DFT results

trigonal Rb2ZnNiCl6 (P-3m1, trigonal) by optB88-vdW => bulk modulus B_0 23 GPa
rutile MnF2 (P42/mnm), neutral Li interstitial, 24-atom cell by B3LYP (remark: doubtful) => cell spin magnetic moment 0.000 Bohr magnetons, largest on-site spin moment 4.547 Bohr magnetons
monoclinic ZrSnS4 (P2/m, monoclinic), ultrathin sheet, 2-layer-thick film by PBE+D3(BJ) => cleavage energy 0.37 J/m^2
TiGeSi (Fdd2), (010) surface, 8.5 Å film by DFT-LDA => density of states within about 0.2 eV of the Fermi energy 0.848 states/eV per atom
monoclinic ordered Ge0.25Si0.75O2 (C2/m, monoclinic), neutral vacancy on the Si sublattice (VSi) (site 2 of 2), simulation box of 36 atoms by PBE+D3 (remark: doubtful: the moment doesn't fit the electron count, so bands are partly filled on this k-mesh) => cell spin magnetic moment 3.397 Bohr magnetons, largest on-site spin moment 0.319 Bohr magnetons
tetragonal Nb3B2 (P4/mbm, tetragonal), P replacing B (PB), 1-in-12 replacement by r2SCAN meta-GGA => substitution energy E_sub -0.55 eV
monoclinic CdSbS2Br (C2/m, monoclinic), (010) slab, 7.8 Å thin film by HSE06@PBE => calculated bandgap 2.66 eV
trigonal In4Ga2As5Sb (P3m1, trigonal), neutral Sb on the Ga site (SbGa) (next to 4 As), 36-site supercell, all Δμ = 0 relative to the elemental phases by DFT (PBE) => defect formation energy 1.37 eV
cubic Li2AgAl (F-43m, cubic), neutral Ag on the Al site (AgAl), 32-site supercell, all Δμ = 0 relative to the elemental phases by DFT-LDA (remark: doubtful: it includes the strain energy of another functional's geometry) => defect formation energy 0.37 eV
orthorhombic ZrTiFe2H2 (Amm2, orthorhombic), (010) slab, 9.0 Å thin film by DFT (PBE) => γ_surf 1.54 J/m^2
orthorhombic LiBC5 (Amm2, orthorhombic), (010) slab, 11.5 Å thin film by RPBE => calculated bandgap 0.31 eV
orthorhombic Hf2NiCu (Amm2, orthorhombic), (010) slab, 8.1 Å thin film by optB88-vdW => density of states within about 0.2 eV of the Fermi energy 0.970 states/eV per atom
tetragonal CuZnS2 (P-4m2, tetragonal), In replacing Zn (InZn), 25% In-doped by DFT (PBE) => a-axis length 3.795 Å, lattice constant c 5.484 Å, avg. dopant–NN distance (4 neighbors) 2.475 Å, change in average atomic volume 3.754 %
monoclinic HfTi2Nb3CN5 (Cm, monoclinic) by DFT (PBEsol) (remark: doubtful: the cell and its end members may not have kept one structure) => ΔH_mix relative to HfTi2Nb3N6 (C2/m) and HfTi2Nb3C6 (C2/m) -24.76 meV per atom
monoclinic Ge4SSeTe2 (P21/m, monoclinic), ultrathin sheet, layer number N = 1 by DFT-LDA => CBM depth below vacuum 3.95 eV
3R-GaSe by DFT-LDA => volume 23.4 Å³/atom; vs experimental value: GaSe (P63/mmc): volume = 24.24 Å³/atom (diffraction)
orthorhombic Ti2Ni2GeSi (Pmn21, orthorhombic) by DFT-LDA => volume 12.8 Å³/atom
monoclinic Y2Sc3InN6 (Cm, monoclinic) by DFT (PBEsol) => a-axis length 16.93 Å, unit-cell parameter b 3.288 Å, lattice constant c 5.714 Å
BN (Fmm2), O substituting for N, under +0.75% of biaxial strain in the (010) plane, 1 in 12 by r2SCAN meta-GGA (remark: doubtful: it includes the strain energy of another functional's geometry) => substitution energy E_sub 1.54 eV
trigonal Si2CGe (P3m1, trigonal) by r2SCAN meta-GGA => density of states within about 0.4 eV of the Fermi energy 0.193 states/eV per atom
La2AsN (P4/mmm) by MACE-MPA-0 (machine-learned potential) => ΔH_mix relative to LaN (Fm-3m) and LaAs (Fm-3m) 360.2 meV per atom
cubic Cu (Fm-3m, cubic), (110) slab, 3.8 Å thin film by WC (remark: doubtful) => density of states within about 0.2 eV of the Fermi energy 0.318 states/eV per atom
orthorhombic InGaAsP (Pmc21, orthorhombic), (010) slab, 14.3 Å thin film by HSE06@PBE => calculated min. direct gap 1.304 eV
orthorhombic Pd2InSb (Pmma, orthorhombic), (100) slab, 5.3 Å thin film by DFT (PBE) => γ_surf 0.51 J/m^2
trigonal MgGeN2 (P3m1, trigonal), neutral vacancy on the N sublattice (VN) (next to 3 Ge and 1 Mg), (0001) biaxial strain ε = +2% (indexed on the ordered crystal's axes), 36 atoms per cell, elemental reference states by DFT (PBE) (remark: doubtful: it includes the strain energy of another functional's geometry) => defect formation energy 2.33 eV
SnPtSe4, sheet, under -2% of biaxial strain in its plane by DFT-LDA => CBM depth below vacuum 4.79 eV
orthorhombic MgZr2O5 (Cmcm, orthorhombic), (001) slab, 5.2 Å thin film by DFT (PBEsol) => CBM depth below vacuum 1.95 eV
monoclinic SiGeN2O (P21, monoclinic), As replacing O (AsO), 16.7% As-doped by r2SCAN meta-GGA => a-axis length 5.484 Å, unit-cell parameter b 4.971 Å, lattice constant c 5.501 Å, avg. dopant–NN distance (2 neighbors) 2.321 Å, change in average atomic volume 2.948 %
tetragonal IrPd (P4/mmm, tetragonal) by DFT (PBE) => density of states within about 0.4 eV of the Fermi energy 1.385 states/eV per atom, Hill shear modulus 115.0 GPa, VRH-averaged elastic modulus E 300.0 GPa, ΔE_mix vs. Fm-3m Pd and Fm-3m Ir 182.3 meV per atom, Poisson's ratio (Voigt–Reuss–Hill average) 0.304, longitudinal wave speed c_L in a polycrystal 4.936 km s⁻¹
monoclinic CoAl7 (C2/m, monoclinic), (010) slab, 7.1 Å thin film by DFT (PBEsol) (remark: doubtful) => density of states within about 0.2 eV of the Fermi energy 0.627 states/eV per atom
rock-salt SnSe (Fm-3m, cubic), (110) slab, 6.3 Å thin film by DFT (PBEsol) => E_vac − E_F 4.22 eV; vs experimental value: SnSe (Pnma): work function = 3.9 eV
AgSiF6 (P-1), sheet, 2 layers by PBE+D3 => E_vac − E_F 8.65 eV